Compound  Symmetry  Functional  Atomic volume [Å³/atom]  experiment
Ba₂RhZn₃  P6₃/mmc  r²SCAN  25  -
manganese metavanadate  P4₂/mnm  r²SCAN  10  MnV2O6 (C2/m): volume 11.39 Å³/atom (diffraction)
RbGd₂F₇  C2/m  PBE  16  -
Cs₆Te₂S  Immm  PBE  56  -
FeCrO3  Pnma  r²SCAN+rVV10  11  -
Lu₂WO₅  C2/m  r²SCAN  13  -
InAl2P3  P61  HSE06  22  -
zinc telluride  -  PBEsol  28  volume 28.22 Å³/atom (diffraction)